DFT results

CaZrSeO6 in #149, under biaxial strain of -0.8% in the (11-20) plane; HSE06 hybrid DFT; atomic volume 12.8 Å^3/atom
Pb2ZrSnO6 in #123; WC; atomic volume 14.1 Å^3/atom
V6Fe11B5 in C2/m; DFT (PBE); atomic volume 10.3 Å^3/atom
CsMg2Be2As3 in #47; SevenNet-l3i5 (machine-learned potential); atomic volume 23.6 Å^3/atom
NiPd4In in #65, pressurized to 3 GPa; CHGNet 0.3.0 (machine-learned potential); atomic volume 15.3 Å^3/atom
InB4N5 in I-4; GFN1-xTB (tight binding); atomic volume 7.5 Å^3/atom
AgTi7 in Fm-3m; DFT (PBEsol); atomic volume 16.6 Å^3/atom
8H-SiC, under biaxial strain of -1.6% in the (11-20) plane; CHGNet 0.3.0 (machine-learned potential); atomic volume 10.4 Å^3/atom [observed: unstrained SiC (8-layer polytype, P63mc): volume 10.34 Å³/atom (diffraction)]
SrTa2Sb2O11 in #8; r2SCAN meta-GGA; atomic volume 15.5 Å^3/atom
Pd4Ag2MgZn in #123; PET-MAD-S 1.6 (machine-learned potential); atomic volume 15.4 Å^3/atom
body-centered cubic Zr; DFT (PBEsol); atomic volume 21.8 Å^3/atom [observed: volume 23.72 Å³/atom (diffraction)]
CH7Ga3O in P-1; r2SCAN+D3(BJ); atomic volume 14.7 Å^3/atom
C10H8BCl2N2 in #2; r2SCAN+D3(BJ)-ATM; atomic volume 11.0 Å^3/atom [observed: volume 11.18 Å³/atom (100 K, diffraction)]
C6H5N3OS in P21, at 6 GPa; r2SCAN+D3(BJ); atomic volume 8.3 Å^3/atom [observed: C6H5N3OS (P21) at ambient pressure: volume 10.86 Å³/atom (diffraction)]
FePt2Ni8 in #12; SevenNet-0 (machine-learned potential); atomic volume 11.8 Å^3/atom
Co2AgNi5 in #3, under biaxial strain of +0.75% in the (001) plane; r2SCAN meta-GGA; atomic volume 11.6 Å^3/atom